Calculated properties

Within r2SCAN meta-GGA, orthorhombic PtPdSi2 (Pmc21) (lattice fixed to that of PdNiSi2) is found to have a near-Fermi-level density of states (DOS, window half-width ≈ 0.2 eV) of 0.215 states/eV per atom.
Within DFT (PBE), Ru3Sb4 (C2/m) (+2.25% uniaxial strain along [010], other dimensions held) is found to have a near-Fermi-level density of states (DOS, window half-width ≈ 0.2 eV) of 0.576 states/eV per atom.
TiTa2NbC4 (P2/m) was studied in r2SCAN meta-GGA, where its near-Fermi-level density of states (DOS, window half-width ≈ 0.2 eV) equals 0.328 states/eV per atom.
CaPt5 (P6/mmm) (-2% biaxial strain in the (11-20) plane) was studied in DFT-LDA, where its near-Fermi-level density of states (DOS, window half-width ≈ 0.2 eV) equals 0.544 states/eV per atom.
Within DFT (PBE), hexagonal Ti2Zr (P6/mmm) (+1.5% isotropic strain within the (0001) plane) is found to have a near-Fermi-level density of states (DOS, window half-width ≈ 0.2 eV) of 1.112 states/eV per atom, an average v_F of 2.252 10⁵ m/s, a strain energy of 5.498 meV atom⁻¹ and an average in-plane normal stress (+ tensile, − compressive) of 3.116 GPa.
Within MS2, monoclinic Ti3TaSi3Ge (Pm) (applied [100]–[010] shear of +2.4%) is found to have a near-Fermi-level density of states (DOS, window half-width ≈ 0.2 eV) of 0.551 states/eV per atom.
tetragonal ordered GaTe0.6S0.4 (I4/mmm) was studied in r2SCAN+D4, where its near-Fermi-level density of states (DOS, window half-width ≈ 0.2 eV) equals 0.333 states/eV per atom.
orthorhombic iron monoboride (Pnma) (uniaxial strain ∥ [100]: -4.5%, transverse dimensions constant) was studied in MS2, where its near-Fermi-level density of states (DOS, window half-width ≈ 0.2 eV) equals 0.500 states/eV per atom, its spin polarization near the Fermi level equals -68.58 % and its largest local spin magnetic moment μ_spin equals 1.134 μ_B. Experiment gives unstrained FeB (Pnma) an ordered moment of 1.1 μB (for Fe, 4 K, magnetisation).
Sr2RuNbO6 (P4/mmm) was studied in DFT (PBE), where its near-Fermi-level density of states (DOS, window half-width ≈ 0.2 eV) equals 0.297 states/eV per atom, its spin polarization near the Fermi level equals 3.26 % and its largest local spin magnetic moment μ_spin equals 0.362 μ_B.
Ti4CdSnC2 (P-6m2) was studied in DFT-LDA, where its near-Fermi-level density of states (DOS, window half-width ≈ 0.2 eV) equals 0.406 states/eV per atom.
Within r2SCAN+rVV10, CoAl3 (P4/mmm) (+1.6% biaxial strain in the (001) plane) is found to have a near-Fermi-level density of states (DOS, window half-width ≈ 0.2 eV) of 0.436 states/eV per atom, an average v_F of 5.825 10⁵ m/s, a strain energy of 5.075 meV atom⁻¹ and an average in-plane normal stress (+ tensile, − compressive) of 3.614 GPa.
Within r2SCAN+rVV10, TaSe2 (P63/mmc) is found to have a near-Fermi-level density of states (DOS, window half-width ≈ 0.2 eV) of 0.766 states/eV per atom.
Ga4Sb3As (P3m1) was studied in DFT (PBEsol), where its near-Fermi-level density of states (DOS, window half-width ≈ 0.2 eV) equals 0.043 states/eV per atom.
Sr2FeVO6 (P4/mmm) was studied in DFT (PBE), where its near-Fermi-level density of states (DOS, window half-width ≈ 0.2 eV) equals 0.252 states/eV per atom, its spin polarization near the Fermi level equals -34.66 % and its largest local spin magnetic moment μ_spin equals 2.848 μ_B.
Within r2SCAN meta-GGA, orthorhombic Ag2Mg (Immm) is found to have a near-Fermi-level density of states (DOS, window half-width ≈ 0.2 eV) of 0.289 states/eV per atom and an average v_F of 12.85 10⁵ m/s.
rhombohedral Ge2Ga2Te5 (R3m) (+1.5% isotropic strain within the (0001) plane) was studied in DFT-LDA, where its near-Fermi-level density of states (DOS, window half-width ≈ 0.2 eV) equals 0.268 states/eV per atom, its strain energy equals 3.466 meV atom⁻¹ and its average in-plane normal stress (+ tensile, − compressive) equals 1.352 GPa.
Within DFT (PBEsol), WMo3 (P2/m) (+4.5% uniaxial strain along [100], other dimensions held) is found to have a near-Fermi-level density of states (DOS, window half-width ≈ 0.2 eV) of 0.590 states/eV per atom, an average v_F of 6.741 10⁵ m/s, a strain energy of 37.08 meV atom⁻¹ and a σ_uniaxial (tensile > 0) of 17.12 GPa.
Within DFT (PBE), tetragonal Ni2CoSi6 (I4/mmm) is found to have a near-Fermi-level density of states (DOS, window half-width ≈ 0.2 eV) of 0.167 states/eV per atom.
Within DFT (PBEsol), Heusler SnFeRu2 is found to have a near-Fermi-level density of states (DOS, window half-width ≈ 0.2 eV) of 0.654 states/eV per atom, an average v_F of 3.414 10⁵ m/s, a spin polarization near the Fermi level of 56.62 %, a modulus of rigidity (Hill average) of 95.59 GPa, a Young's modulus E in the Hill approximation of 251.1 GPa and an elastic constant C11 of 319.7 GPa.
monoclinic ReMgS4 (P2/m) was studied in DFT (PBEsol), where its near-Fermi-level density of states (DOS, window half-width ≈ 0.2 eV) equals 0.519 states/eV per atom.
Within DFT (PBE), rhombohedral IrLaSr2O6 (R-3) is found to have a near-Fermi-level density of states (DOS, window half-width ≈ 0.2 eV) of 0.371 states/eV per atom, a spin polarization near the Fermi level of -91.53 % and a largest local spin magnetic moment μ_spin of 1.151 μ_B.
trigonal Ni2Pt (P-3m1) was studied in DFT (PBE), where its near-Fermi-level density of states (DOS, window half-width ≈ 0.2 eV) equals 1.593 states/eV per atom, its average v_F equals 2.809 10⁵ m/s, its spin polarization near the Fermi level equals -75.59 % and its largest local spin magnetic moment μ_spin equals 0.737 μ_B.
hexagonal PtRu (P-6m2) (+1.5% isotropic strain within the (11-20) plane) was studied in WC, where its near-Fermi-level density of states (DOS, window half-width ≈ 0.2 eV) equals 1.455 states/eV per atom and its average v_F equals 3.505 10⁵ m/s.
Within r2SCAN meta-GGA, omega-phase titanium (remark: doubtful: the average over energy may be far from the value at the Fermi level itself, and can even change the other way) is found to have a near-Fermi-level density of states (DOS, window half-width ≈ 0.2 eV) of 0.796 states/eV per atom.